DFT results

Task: estimate the GGA-PBEsol result for TiTe in P4/nmm.
Answer: magnetic moment 0.00 μB/atom

In the lab, UO2(SO4) (phase not stated) shows a density of 5.24 g/cm³.
Task: estimate the r²SCAN result for UO2(SO4) in P3_1.
Answer: density ρ 4.53 g/cc, E_hull (compound itself excluded from the hull) 54 meV/atom and E_coh per atom 5.50 eV/atom

Q: What does HSE give for SrIrH7 in P21212?
A: The calculated minimum direct band gap is 4.16 eV.

Task: estimate the r²SCAN result for MoH in P63/mmc.
Answer: density ρ 9.24 g/cc, E_hull (compound itself excluded from the hull) 6 meV/atom and electronic DOS g(E_F) 0.36 per eV per atom

Q: What does r2SCAN+rVV10 give for Ba3Pt2Zn2As4 in P-3m1?
A: The density ρ is 7.49 g/cc, the E_hull (compound itself excluded from the hull) is 39 meV/atom, the E_coh per atom is 4.11 eV/atom and the electronic DOS g(E_F) is 0.46 per eV per atom.

Task: estimate the r2SCAN+rVV10 result for KVOF4 in P2_1/c.
Answer: formation energy -3.09 eV/atom

Task: estimate the HSE result for Pb2MgF6 in P-3m1.
Answer: calculated energy gap 6.12 eV

Task: estimate the a calculation of effective masses (r2SCAN on HSE06's structure, without spin-orbit coupling) result for GeSiO4 in P-421m.
Answer: smallest principal effective mass of holes 1.19 m_e, maximum eigenvalue of the hole effective-mass tensor 1.98 m_e, energy separation between the highest and second-highest valence bands at the VBM k-point 0.86 eV, closest approach in energy of the next band to the lowest conduction band in the vicinity of the CBM 1.93 eV and minimum splitting between the top two valence bands near the VBM 0.77 eV

Q: What does an independent-particle absorption spectrum (r2SCAN, shifted to HSE06's gap) give for K4ZnAs2 in R-3m (remark: by direct transitions alone, 0.72 eV above the indirect gap)?
A: The threshold energy hν for an absorption coefficient of 1 per micron is 2.09 eV.

Q: What does r²SCAN give for Li4FeN2 in C2/m?
A: The atomic volume is 10.3 Å³ per atom.

Task: estimate the r²SCAN result for YbCu2Al2 in I4/mmm.
Answer: formation energy -0.37 eV/atom

Q: What does r²SCAN give for Ca2IrSiI in R3m (wavelength: 633, thickness: 10)?
A: The color coordinate b* is 13, the C* value in CIELAB colour space is 24, the solar absorptance α_s (flat surface) is 56 %, the visible light transmittance of a film 10 nm thick is 67 %, the photon-energy span of the hyperbolic band is 0.86 eV and the polarization contrast in reflectance at 633 nm is 38 points.

Q: What does r²SCAN give for Rh2BeGe in Fm-3m?
A: The magnetic moment is 0.00 μB/atom.

Task: estimate the r²SCAN result for ZrSi2 in Cmcm.
Answer: r2SCAN square-wire resistivity ρ (w = 8 nm, T = 300 K) 32.0 μΩ cm

Q: What does HSE give for NaBaPtH3 in P6_3/mmc?
A: The calculated minimum direct band gap is 2.49 eV.

Q: What does r²SCAN give for Mg3Ru2 in P4_132?
A: The density ρ is 5.53 g/cc, the E_hull (compound itself excluded from the hull) is -136 meV/atom, the E_coh per atom is 3.68 eV/atom and the electronic DOS g(E_F) is 0.36 per eV per atom.

Task: estimate the r²SCAN result for NaZn4Al in P-6m2.
Answer: intrinsic resistivity at 300 K 17.6 μΩ cm

In experiments on RbAu (Pm-3m), the volume is 34.64 Å³/atom (diffraction).
Task: estimate the r²SCAN result for RbAu in I4_1/amd.
Answer: atomic volume 36.7 Å³ per atom

Task: estimate the r2SCAN with spin-orbit coupling result for rock-salt PbTe in Fm-3m.
Answer: signed inversion gap at the r2SCAN level (positive if normal, negative if inverted) 0.10 eV

In the lab, CdSbS2Br (C2/m) shows a volume of 24.56 Å³/atom (293 K, diffraction).
Q: What does r2SCAN+D4 give for CdSbS2Br in C2/m?
A: The atomic volume is 24.7 Å³ per atom.

Task: estimate the r2SCAN+rVV10 result for ThZnGa in Immm.
Answer: calculated energy gap 0.00 eV

Q: What does r2SCAN+rVV10 give for CaBrCl in Pmn2_1?
A: The atomic volume is 27.2 Å³ per atom.

Task: estimate the GGA-PBE result for Li4TlSe in Cmcm.
Answer: formation energy -0.72 eV/atom

Q: What does r²SCAN give for NaScTi2N4 in R-3m?
A: The static dielectric constant κ is 52.0.

Task: estimate the r²SCAN result for Na6BiTeF in Cmcm.
Answer: formation energy -1.22 eV/atom

Task: estimate the r²SCAN result for La7Cu in P-6m2 (remark: the magnetic order is undecided).
Answer: magnetic moment 0.13 μB/atom

Q: What does r²SCAN give for ReSi2N4 in R3m (remark: the magnetic order is undecided)?
A: The magnetic moment is 0.00 μB/atom.

Task: estimate the GGA-PBEsol result for LuFe2B6 in Immm.
Answer: PBEsol orientation-averaged coefficient of linear thermal expansion α at 300 K in the full quasiharmonic approximation 6.4 ppm/K and PBEsol thermal expansion mode cancellation ratio −α_neg/α_pos at 300 K 0.0 %

Task: estimate the a calculation of effective masses (r2SCAN on HSE06+D3's structure, without spin-orbit coupling) result for CuSi2P3 in Cc.
Answer: mean hole effective mass m_h* 0.59 m_e, electron effective mass for density of states calculations 0.70 m_e, minimum directional electron effective mass 0.18 m_e, maximum directional electron effective mass 3.69 m_e, splitting between the lowest and next conduction bands at the conduction band minimum 0.76 eV and DOS effective mass m_d* for holes 1.19 m_e

Task: estimate the r2SCAN+D4 result for LuBiO3 in R3c.
Answer: density ρ 9.55 g/cc and E_hull (compound itself excluded from the hull) 43 meV/atom

Q: What does r²SCAN give for KNaO in F-43m?
A: The magnetic moment is 0.00 μB/atom.

Task: estimate the r²SCAN result for Ca2AcHF6 in Imm2.
Answer: formation energy -3.81 eV/atom